First-principles data

Calculations on Al4BN4P in Cm with DFT (r2SCAN) yield an average bond length from B to its 3 closest atoms of 1.657 Å and an average bond length from Al to its 3 closest atoms of 1.936 Å.
Calculations on Ti2CrCo in Fm-3m, cubic with DFT (PBEsol) yield a unit-cell edge length a of 5.905 Å, a ρ of 6.666 g/cm³, a mean nearest-neighbor separation of 2.557 Å and a separation of the closest pair of atoms of 2.557 Å.
With hybrid DFT (HSE06), we obtain for Cd5ZnS4Te2 in P3m1 a theoretical largest gap near E_F of 0.658 eV and a theoretical energy gap between occupied and unoccupied states of 0.658 eV.
Calculations on La2Pd4GeAs3 in P-4m2 with hybrid DFT (HSE06) yield a DOS within ~0.4 eV of E_F of 0.334 states/eV per atom.
With DFT (PBEsol), we obtain for a Cl-on-Te substitution (Cl(Te)) (4-fold site) in Pt4AgTe8 in I-4m2, tetragonal (sublattice concentration 1/16) a substitution energy E_sub of 0.14 eV.
With hybrid DFT (HSE06), we obtain for a Hf-on-vanadium substitution (Hf(V)) in alpha-zinc orthovanadate (sublattice concentration 1/4) a theoretical largest gap near E_F of 3.893 eV and a theoretical energy gap between occupied and unoccupied states of 0.000 eV. Experiment gives undoped Zn3V2O8 (Cmce) a band gap of 2.96 eV (powder, UV-vis absorption edge with integrating sphere).
Calculations on a Mn-on-Ni substitution (Mn(Ni)) (site 2 of 2) in TiWNi2Si2 in P21/m, monoclinic (sublattice concentration 1/8) with DFT (PBEsol) yield a DOS within ~0.4 eV of E_F of 0.589 states/eV per atom.
With GAM, we obtain for the (10-10) surface plane of YbZnPb in P63mc, hexagonal (film thickness 12.2 Å) a vacuum work function of 3.96 eV.
With BLYP, we obtain for the (010) surface plane of Na3SbCo2O6 in C2/m, monoclinic (film thickness 4.5 Å) a net spin moment of 0.50 Bohr magnetons per atom.
With DFT (r2SCAN), we obtain for the (101) surface of Rb2Hg2SnI4 in I4/mmm (12.5 Å film) an ionization potential (IP) of 4.61 eV.
Calculations on the (100) surface of Cd3Zn2S5 in C2 (17.9 Å film) with r2SCAN+D4 yield a conduction band minimum below the vacuum level of 4.85 eV.
Calculations on a neutral Bi interstitial (Bi(i)) in silver bismuth tungstate (AgBiW2O8) in C2/m, monoclinic (calculated in a cell of 24 atoms) with hybrid DFT (HSE06) yield a theoretical largest gap near E_F of 2.156 eV and a theoretical energy gap between occupied and unoccupied states of 0.000 eV.
Calculations on a Ta-on-Mo substitution (Ta(Mo)) in W6Mo in Fmmm, orthorhombic (25% Ta substitution) with vdW-DF3-opt2 yield a DOS within ~0.4 eV of E_F of 0.480 states/eV per atom.
With MACE-MPA-0 (machine-learned potential), we obtain for the (110) surface of Ca2Hf3O8 in C2/m (10.9 Å film) a surface energy σ of 1.03 J/m2.
Calculations on a Ba-on-Sr substitution (Ba(Sr)) (site 1 of 2) in SrAuP in P-6m2, hexagonal (sublattice concentration 1/12) with DFT (r2SCAN) yield a unit-cell edge length a of 4.343 Å, a lattice parameter c of 12.88 Å, a ⟨d⟩ from the doped site to its 12 NNs of 3.350 Å and a relative change in mean atomic volume of 1.027 %.
Calculations on the (110) surface plane of Rh4Co in I4/m, tetragonal (film thickness 12.5 Å) with HISS yield a DOS within ~0.2 eV of E_F of 0.370 states/eV per atom, a spin polarisation near the Fermi level of -40.73 % and a largest local spin magnetic moment μ_spin of 2.506 μ_B.
With hybrid DFT (HSE06), we obtain for Pb4SSe2Te in R3m, rhombohedral a theoretical largest gap near E_F of 0.900 eV and a theoretical energy gap between occupied and unoccupied states of 0.900 eV.
Calculations on the (100) surface of CsCdAs in P4/nmm (9.2 Å film) with HISS yield a theoretical bandgap energy of 1.06 eV.
Calculations on Fe substituting for Mg in chalcopyrite MgSiAs2 in I-42d (1 in 10) with hybrid DFT (HSE06) yield a unit-cell edge length a of 5.899 Å, a lattice parameter c of 10.70 Å, a ⟨d⟩ from the doped site to its 4 NNs of 2.531 Å and a relative change in mean atomic volume of -0.621 %.
Calculations on a two-dimensional (2D) nanosheet of 1T-hafnium ditelluride in P-3m1, trigonal (number of layers: 1) with r2SCAN+D3(BJ) yield a mean nearest-neighbor separation of 2.883 Å, a thickness excluding van der Waals radii of 3.482 Å and a unit-cell edge length a of 3.980 Å.
With DFT (PBEsol), we obtain for a neutral Se vacancy (site 3 of 3) in HgZn3Se3Te in P3m1 (32-atom cell, from the pure elements) an energy of formation of 3.79 eV.
With r2SCAN+rVV10, we obtain for Ba2SrAg in Pnma, orthorhombic a DOS within ~0.4 eV of E_F of 1.153 states/eV per atom.
Calculations on an Ag-on-W substitution (Ag(W)) in tungsten digermanide (WGe2) in I4/mmm, tetragonal (sublattice concentration 1/9) with r2SCAN+rVV10 yield a DOS within ~0.4 eV of E_F of 0.212 states/eV per atom.
With hybrid DFT (HSE06), we obtain for the (001) surface plane of AuCu2 in I41/amd, tetragonal (film thickness 11.5 Å) (remark: doubtful: the k-mesh, or the interpolation on it, may be too coarse) a vacuum work function of 4.73 eV.